First-principles data

La3Sb2Te (space group P-3m1, trigonal), on the lattice of Y3Sb2Te
functional: HSE12
theoretical bandgap energy: 0.00 eV

CuAu-ordered InGaP2 (space group P-4m2), +0.5% uniaxial strain along [001]
functional: r2SCAN
theoretical bandgap energy: 1.35 eV
measured: unstrained Ga0.5In0.5P (alloy, F-43m): band gap 1.9 eV (298 K, direct, random alloy (disordered Ga/In))

Rh3Ga (space group Pm-3m, cubic)
functional: HSE06
theoretical bandgap energy: 0.00 eV

HfSnO4 (space group Cmmm, orthorhombic), -0.5% biaxial strain in the (001) plane
functional: LDA
theoretical bandgap energy: 2.29 eV

BaPt4O8 (space group R-3m)
functional: LDA
remark: doubtful: a missing or small moment may come from starting with too little spin, or none
theoretical bandgap energy: 0.00 eV

KNbO3 (space group Amm2, orthorhombic), +2.25% shear strain between [001] and [100]
functional: HSE06
theoretical bandgap energy: 3.53 eV

CaLaCu2As2 (space group P-3m1), on the lattice of CaLaPd2As2
functional: r2SCAN
theoretical bandgap energy: 0.00 eV

LaY4 (space group I4/m, tetragonal)
functional: PBEsol
theoretical bandgap energy: 0.00 eV

Cu2NiZrO4 (space group P2/m, monoclinic)
functional: HSE06
theoretical bandgap energy: 3.10 eV

Ca3BN3 (space group P4/mmm, tetragonal)
functional: HSE06
theoretical bandgap energy: 1.42 eV

Na2Ga2SeTe3 (space group C2, monoclinic)
functional: PBE0+SOC
theoretical bandgap energy: 2.88 eV

In2CdF4 (space group I4/mmm, tetragonal)
functional: vdW-DF-cx
theoretical bandgap energy: 1.20 eV

InGaPoSe2 (space group Cc, monoclinic)
functional: HSE06
theoretical bandgap energy: 1.85 eV

InGa2N3 (space group Imm2, orthorhombic), at 2.5 GPa
functional: SCAN0
theoretical bandgap energy: 2.83 eV

Nb2O5 (space group C2/m, monoclinic)
functional: PBEsol
theoretical bandgap energy: 2.62 eV
measured: Nb2O5 (phase not stated): band gap 3.4 eV (approximate)

TiV2Si6 (space group C222, orthorhombic)
functional: WC
theoretical bandgap energy: 0.00 eV

MnNi3Ga2 (space group P-3m1, trigonal), -1.5% biaxial strain in the (0001) plane
functional: HSEsol
theoretical bandgap energy: 0.00 eV

Fr2WOCl5 (space group I4mm, tetragonal), at 2 GPa
functional: HSE06
theoretical bandgap energy: 0.00 eV

BaS3 (space group Aea2, orthorhombic), +1.2% uniaxial strain along [010]
functional: HSE06
theoretical bandgap energy: 2.20 eV
measured: BaS3 (P-421m): optical gap 2.6 eV (give or take 0.1, at room temperature, from a Tauc plot of transmittance, on a polycrystalline film)

CaMg3SnN4 (space group Cm, monoclinic)
functional: DD-r2SCANH
theoretical bandgap energy: 2.47 eV

AgHg2GaSe4 (space group I-42m, tetragonal)
functional: CAM-B3LYP
theoretical bandgap energy: 2.82 eV

Cu2CdGeS2Se2 (space group C2)
functional: HSE06
theoretical bandgap energy: 1.23 eV

Cu2CdTiS2Se2 (space group Fmm2, orthorhombic), on the lattice of Cu2ZnTiS2Se2
functional: r2SCANh
theoretical bandgap energy: 1.44 eV

In2GaAlN4 (space group P-42m), -2% biaxial strain in the (001) plane
functional: HSE06
theoretical bandgap energy: 1.93 eV

Cu5Si (space group P-62m)
functional: HSE06
theoretical bandgap energy: 0.00 eV

η-AuSn4 (space group Ccce, orthorhombic), +1.6% uniaxial strain along [001]
functional: HSE12+SOC
theoretical bandgap energy: 0.00 eV

ZnCd5S4Te2 (space group P1)
functional: AK13
theoretical bandgap energy: 1.96 eV

Ti3GaB4 (space group Pmmm, orthorhombic)
functional: r2SCAN+rVV10
theoretical bandgap energy: 0.00 eV

Lu2BrClI4 (space group Pm)
functional: LDA (VWN)
theoretical bandgap energy: 2.32 eV

Sc2Pb (space group P63/mmc, hexagonal), on the lattice of Sc2Sn
functional: HSE12+SOC
theoretical bandgap energy: 0.00 eV

NaCdAsO4 (space group I-4, tetragonal)
functional: r2SCAN
theoretical bandgap energy: 2.98 eV

Ba4RhAsCl2 (space group P2/m)
functional: GW (G0W0@r2SCAN)
theoretical bandgap energy: 1.55 eV